According to DFT (PBE), orthorhombic Sn$_{2}$CuPd [Pnnm, no. 58] (in the AuCuSn$_{2}$ lattice) has a mean distance to the nearest neighbour of 2.735 Å and a mean distance from the Pd site to its 8 nearest neighbours of 2.792 Å.

According to rev-vdW-DF2, monoclinic WCu$_{2}$S$_{2}$Se$_{2}$ [P2, no. 3] (+3% uniaxial strain parallel to [010]) has a volume of 23.2 Å³ per atom.

According to rev-vdW-DF2, rhombohedral SnGeBi$_{2}$Te$_{5}$ [R3m, no. 160] has a lattice constant a of 4.352 Å, a lattice constant c of 54.43 Å, a density of 6.960 g/cm³, a mean distance to the nearest neighbour of 3.030 Å, a shortest distance from Ge to its first shell of neighbours of 2.879 Å and a longest distance from Ge to its first shell of neighbours of 3.252 Å.

According to PET-MAD-S 1.6 (machine-learned potential), HgZn2S3 [P3m1] has a lowest optical phonon at the zone centre (negative if imaginary) of 17.63 cm⁻¹.

At the DFT (PBE) level, perovskite ZrBaS$_{3}$ [Pnma, no. 62] (biaxially strained by -4.5% in the (010) plane) shows a lattice constant a of 6.845 Å, a lattice constant b of 10.51 Å, a lattice constant c of 6.711 Å, a density of 4.469 g/cm³, a mean distance to the nearest neighbour of 2.641 Å and a shortest distance from Ba to its first shell of neighbours of 3.117 Å. In the lab, ZrBaS3 (distorted perovskite (GdFeO3 type), Pnma) shows a = 7.056, b = 9.962, c = 6.996 Å (single crystal, 100 K, Pnma setting, single-crystal X-ray diffraction, on the paper's own axes).

According to DFT (PBEsol), orthorhombic BiIn [Immm, no. 71] (-0.5% uniaxial strain parallel to [100]) has a longest distance from In to its first shell of neighbours of 3.295 Å and a mean transverse strain of 0.100 %.

According to DFT (PBE), CuAlCr4S8 [F-43m] has a largest spin moment on one atom of 2.668 μB. As measured, it has an ordered moment of 2.2 μB (for Cr, 2 K, powder neutron diffraction).

At the DFT (PBEsol) level, trigonal AlGa$_{5}$N$_{6}$ [P3m1, no. 156] (biaxially strained by -1.2% in the (0001) plane) shows a strain normal to the (0001) plane of 0.587 %.

At the MACE-MPA-0 (machine-learned potential) level, hexagonal Co$_{3}$HfP$_{2}$ [P6/mmm, no. 191] shows a bulk modulus of 230 GPa.

According to DFT (PBEsol), monoclinic ordered Hf$_{0.25}$Ti$_{0.75}$Si$_{0.75}$Ge$_{0.25}$ [Pm, no. 6] has a density of states within about 0.2 eV of the Fermi level of 0.354 states/eV per atom.

According to r2SCAN meta-GGA, cubic GaK$_{2}$BO$_{4}$ [F$\bar{4}$3m, no. 216] (external pressure of 5 GPa) has a calculated band gap of 4.46 eV.

At the DFT (PBEsol) level, tetragonal NbYO$_{4}$ [I$\bar{4}$m2, no. 119] (-1% uniaxial strain parallel to [110]) shows a lattice constant a of 3.984 Å, a lattice constant c of 10.97 Å, a density of 4.690 g/cm³, a mean distance to the nearest neighbour of 2.006 Å, a shortest distance from Y to its first shell of neighbours of 2.141 Å and a longest distance from Y to its first shell of neighbours of 2.141 Å. As measured, unstrained NbYO4 (C2/c) has a density of 5.52 g/cm³.

According to DFT (PBEsol), cubic PtHfSi [F$\bar{4}$3m, no. 216] (in the HfNiSi lattice) has a mean distance to the nearest neighbour of 2.477 Å and a mean distance from the Pt site to its 8 nearest neighbours of 2.477 Å.

At the DFT (PBE) level, trigonal ordered W$_{0.5}$Mo$_{0.5}$N [P3m1, no. 156] (+0.75% uniaxial strain parallel to [0001]) shows a volume of 11.8 Å³ per atom.

According to r2SCAN meta-GGA, rhombohedral ordered Cd$_{0.8}$Zn$_{0.2}$S$_{0.6}$Se$_{0.4}$ [R3m, no. 160] (biaxially strained by +2.4% in the (0001) plane) has a volume of 26.3 Å³ per atom.

At the DFT-LDA level, Al4N3P [Pm] (+1.5% biaxial strain in the (001) plane) shows a calculated band gap of 0.51 eV.

At the r2SCAN meta-GGA level, monoclinic VTaO$_{5}$ [Pm, no. 6] shows a hole mass (harmonic mean over directions) of 2.009 m_e.

At the r2SCAN meta-GGA level, orthorhombic Sn$_{4}$Pt [Ccce, no. 68] (-1.5% uniaxial strain parallel to [001]) shows a lattice constant b of 11.53 Å, a density of 9.361 g/cm³, a mean distance to the nearest neighbour of 2.802 Å, a shortest distance from Sn to its first shell of neighbours of 2.802 Å, a longest distance from Sn to its first shell of neighbours of 2.805 Å and a mean transverse strain of 0.462 %. As measured, Sn4Pt (orthorhombic Sn4Pt, Ccce) has a = 6.418, b = 11.366, c = 6.384 Å (Ccce setting, diffraction refinement, on the paper's own axes).

According to DFT (PBEsol), Heusler Pd$_{2}$LiGe [Fm$\bar{3}$m, no. 225] has a lattice constant a of 5.997 Å, a density of 9.004 g/cm³ and a mean distance to the nearest neighbour of 2.597 Å. Experimentally, Pd2LiGe (Fm-3m) has a = 6.008 Å (Heusler L21, 300 K, powder XRD).

At the DFT (PBEsol) level, trigonal VNb$_{2}$N$_{3}$ [P$\bar{3}$m1, no. 164] shows a volume of 9.8 Å³ per atom.

At the PBE+U level, orthorhombic Gd$_{4}$N$_{2}$Se$_{3}$ [Pnnm, no. 58] shows a volume of 23.4 Å³ per atom.

According to HSE06@PBE, Al2PAs [P3m1] (-4.5% biaxial strain in the (11-20) plane) has a calculated band gap of 1.37 eV.

At the DFT-LDA level, trigonal HgZn$_{5}$Se$_{5}$Te [P3m1, no. 156] (remark: doubtful: the gap is so narrow that the bands may be crossed or inverted) shows a calculated smallest direct gap of 0.030 eV.

According to PET-OMat-S+D3(BJ) (machine-learned potential), Sc2InAlN4 [R-3m] (remark: without LO-TO splitting) has a highest zone-center phonon of 670 cm⁻¹.

At the Stillinger-Weber (force field) level, monoclinic ordered Cd$_{0.25}$Zn$_{0.75}$Se$_{0.5}$Te$_{0.5}$ [Pm, no. 6] shows a shear modulus (Hill average) of 28.52 GPa, a Young's modulus (Hill average) of 74.65 GPa, a Poisson's ratio (Hill average) of 0.309, a longitudinal speed of sound in a polycrystal of 4.286 km/s, a transverse speed of sound in a polycrystal of 2.254 km/s and an elastic Debye temperature of 251.1 K.

At the PET-OMat-S (machine-learned potential) level, hexagonal TiSb [P6$_{3}$/mmc, no. 194] shows a formation energy of -0.39 eV per atom.

At the DFT (PBE) level, Y2GaVO7 [Cm] shows a volume of 14.8 Å³ per atom.

At the MACE-MPA-0+D3(BJ) (machine-learned potential) level, trigonal MgGeN$_{2}$ [P3m1, no. 156] ((0001) plane strained biaxially by -2.25%, remaining dimensions unchanged) shows a lowest optical phonon at the zone centre (negative if imaginary) of 122.9 cm⁻¹.

According to GLLB-SC, trigonal ordered CuIn$_{0.5}$Al$_{0.5}$Se$_{2}$ [P$\bar{3}$m1, no. 164] (+0.75% uniaxial strain parallel to [11$\bar{2}$0]) has an electron effective mass of 0.16 electron masses.

At the DFT-LDA level, Sn3Si3N8 [Pm] (+2.4% biaxial strain in the (010) plane) shows a calculated smallest direct gap of 1.250 eV.

According to r2SCAN meta-GGA, tetragonal ordered PbHf$_{0.5}$Zr$_{0.5}$O$_{3}$ [P4/mmm, no. 123] (remark: doubtful) has an electron effective mass of 0.29 electron masses.

At the DFT (PBE) level, rhombohedral ordered W$_{0.5}$Mo$_{0.5}$ [R3, no. 146] (+1% uniaxial strain parallel to [1$\bar{1}$00]) shows a density of states within about 0.2 eV of the Fermi level of 0.425 states/eV per atom, an energy relative to the unstrained cell of 1.188 meV/atom and a uniaxial stress, positive in tension of 2.662 GPa.